Calculated properties

Ru3Nb2Zr [Cmmm] by DFT (r2SCAN) => cell volume per atom 16 Å^3/atom
Hf4GeSe5 [C2/m] by DFT (r2SCAN) => cell volume per atom 23 Å^3/atom
VAgK2Se4 [Fddd] by r2SCAN+rVV10 => cell volume per atom 28 Å^3/atom [experiment: volume 28.67 Å³/atom (diffraction)]
PdIrLa2 [Amm2] by DFT (r2SCAN) => cell volume per atom 25 Å^3/atom
Ni2Ca3 [Cmmm] by DFT (r2SCAN) => cell volume per atom 26 Å^3/atom
PtMg8Si2 [C2/m] by DFT (r2SCAN) => cell volume per atom 19 Å^3/atom
Zn5MgSc6 [Immm] by DFT (r2SCAN) => cell volume per atom 19 Å^3/atom
ZrNiPd2 [P4/mmm] by DFT (r2SCAN) => cell volume per atom 15 Å^3/atom
AuAsP2O8 [C2/m] by DFT (r2SCAN) => cell volume per atom 14 Å^3/atom
Zn5AgPd2 [I4/mmm] by DFT (r2SCAN) => cell volume per atom 14 Å^3/atom
Co4Nb9Ge [I4/mcm] by DFT (r2SCAN) => cell volume per atom 16 Å^3/atom
Co5Se8 [F-43m] by DFT (r2SCAN) => cell volume per atom 19 Å^3/atom